K2 S3 (Cmc2$_{1}$) was studied in r2SCAN+rVV10, where its ΔE$_{f}$ equals -0.97 eV atom⁻¹. Experimentally, K2 S3 (Cmc21) has a formation enthalpy of -467 kJ/mol (at 298 K, from a table of recommended values).
Within DFT (LDA), Au1 Bi1 Pd4 (C2/m) is found to have a net spin moment of 0.00 μ_B/atom.
Within DFT (r2SCAN), In1 La2 O2 (I4/mmm) is found to have a volume of 23.8 Å³/atom.
Within TASK, Cd3 Ga2 Ge3 O12 (Ia-3d) is found to have a calculated min. direct gap minus E$_{g}$ (TASK mGGA) of 0.03 eV.
Within DFT (r2SCAN), delafossite CuCoO2 (R-3m) is found to have a net spin moment of 0.00 μ_B/atom.
SrB4O7 (Pmn21) was studied in DFT (r2SCAN), where its mass density equals 4.01 g/cm³, its energy relative to competing phases equals -24 meV/atom and its cohesive energy E$_{c}$ equals 6.69 eV atom⁻¹. Experimentally, it has a density of 4 g/cm³.
Within r2SCAN+rVV10, Hg1 Te2 Zn1 (P-4m2) is found to have a mass density of 6.93 g/cm³, an energy relative to competing phases of 11 meV/atom and a cohesive energy E$_{c}$ of 2.19 eV atom⁻¹.
Within hybrid DFT (HSE06), Ca1 O6 Sr1 Ti2 (Pmc2$_{1}$) is found to have a ΔE$_{f}$ of -3.26 eV atom⁻¹.